Task: estimate the revTPSS result for wurtzite-derived Zn₂PN₃.
Answer: energy of formation -0.3 eV per atom

Task: estimate the MS2 result for scheelite-type lead(II) tungstate.
Answer: lattice constant a 5.464 Å and lattice constant c 11.991 Å
Measurements on it find a = 5.459, c = 12.042 Å (scheelite, single crystal, x-ray diffraction).

Task: estimate the r2SCAN+rVV10 result for BaFeSi₄O₁₀ (P4/ncc, tetragonal).
Answer: bulk modulus 92 GPa
In experiments on it, the bulk modulus is 62 GPa (gillespite I (tetragonal), single crystal, isothermal, static compression).

Task: estimate the PBE result for C14 zirconium dialuminide (P6₃/mmc, hexagonal).
Answer: lattice constant a 5.297 Å and lattice constant c 8.762 Å
In experiments on it, a = 5.282, c = 8.748 Å (Zn2Mg type).

Q: What does r2SCAN0 give for half-Heusler ZrCoSb (F-43m, cubic)?
A: The volume is 18 Å³ per atom.

Q: What does r2SCAN give for Ag₂GeS₃ (Cmc2₁, orthorhombic)?
A: The volume is 22 Å³ per atom.
Experiment gives it a volume of 22.06 Å³/atom (diffraction).

Q: What does r2SCAN give for euclase (BeAlSiO₄(OH)) (at the r2SCAN+D4 geometry)?
A: The electronic permittivity is 2.74.

Q: What does BEEF-vdW give for Ba₄Ru₃O₁₀ (Cmce, orthorhombic)?
A: The volume is 15 Å³ per atom.

Q: What does vdW-DF3-opt2 give for KV₂O₄(IO₃)₃ (Ima2, orthorhombic)?
A: The volume is 15 Å³ per atom.
When it is measured, the volume is 15.30 Å³/atom (293 K, diffraction).

Task: estimate the B3LYP result for rock-salt zirconium monocarbide.
Answer: Debye temperature 715 K
When it is measured, the Debye temperature is 587 K (diffraction).

Q: What does revTPSS give for C15 LaRu₂ (Fd-3m, cubic)?
A: The volume is 18 Å³ per atom.
Experimentally, it has a volume of 19.05 Å³/atom (diffraction).

Task: estimate the vdW-DF3-opt2 result for rutile ZnF2 (P42/mnm) (remark: without LO-TO splitting).
Answer: top optical phonon 502 cm⁻¹
When it is measured, the highest zone-centre phonon is 522 cm⁻¹ (rutile, single crystal, B2g mode).

Q: What does r2SCAN+rVV10 with independent particles and HSE06's gap, where absorption reaches 1 per μm give for chalcopyrite zinc tin arsenide (r2SCAN+rVV10 optimized structure)?
A: The computed optical gap is 0.82 eV.
Measurements on it find a band gap of 0.7 eV.

Q: What does revPBE give for tungsten tetraboride (P6₃/mmc, hexagonal)?
A: The energy of formation is -0.2 eV per atom.

Q: What does revPBE+D3 give for D88 pentatitanium trisilicide?
A: The isotropic shear modulus is 111 GPa, the isotropic Young's modulus is 270 GPa, the isotropic Poisson's ratio is 0.218, the elastic constant C11 is 325 GPa, the elastic constant C12 is 126 GPa and the elastic constant C13 is 58.6 GPa.
Experiment gives it a shear modulus of 96 GPa (single crystal, Hill average of elastic constants measured by resonance), a Young's modulus of 268 GPa (nanoindentation), a Poisson's ratio of 0.22 (hexagonal D88 (Mn5Si3 type), single crystal, derived from measured single-crystal elastic constants), a C11 of 285 GPa (hexagonal Ti5Si3, 298 K), a C12 of 106 GPa (single crystal, rectangular parallelepiped resonance) and a C13 of 53.4 GPa (single crystal, rectangular parallelepiped resonance).

Task: estimate the HSEsol result for cobalt phosphorus trisulfide (C2/m, monoclinic).
Answer: volume 19 Å³ per atom

Q: What does r2SCAN+rVV10 give for MnP-type platinum monogermanide?
A: The lattice constant a is 5.748 Å, the lattice constant b is 3.700 Å and the lattice constant c is 6.101 Å.
In experiments on it, a = 5.732, b = 3.701, c = 6.088 Å (diffraction, on the paper's own axes).

Q: What does vdW-DF2 give for perovskite potassium nickel trifluoride (Pm-3m, cubic)?
A: The energy of formation is -2.6 eV per atom.

Task: estimate the PBE0 result for zinc-blende indium(III) arsenide (F-43m, cubic).
Answer: TO phonon at Γ 215 cm⁻¹
In the lab, it shows a zone-centre TO phonon of 219 cm⁻¹ (300 K).

Task: estimate the HSE06+D3 result for RuGa₂ (Fddd, orthorhombic).
Answer: energy of formation -0.6 eV per atom
In the lab, it shows a formation enthalpy of -123 kJ/mol, or -0.425 eV per atom (give or take 0.017, by direct synthesis calorimetry).

Q: What does PBEsol-1/2 give for ZnS2 (Pa-3) (on the r2SCAN structure)?
A: The computed least direct gap is 1.82 eV.

Task: estimate the PBE result for Cu6Sn5 (C2/c).
Answer: energy of formation 0.0 eV per atom
In experiments on Cu6Sn5 (C2/c), the formation enthalpy is -77.4 kJ/mol (η', 298 K).

Task: estimate the r2SCAN+D4 result for NH4Cl (P-43m).
Answer: isotropic shear modulus 15.1 GPa, isotropic Young's modulus 38.3 GPa, isotropic Poisson's ratio 0.269, elastic constant C11 48.8 GPa, elastic constant C12 17.1 GPa and elastic constant C13 17.1 GPa

Task: estimate the r2SCAN+D4 result for neodymium vanadate (I4₁/amd, tetragonal).
Answer: lattice constant a 7.342 Å and lattice constant c 6.429 Å
In the lab, it shows a = 7.331, c = 6.436 Å (zircon, powder XRD Rietveld).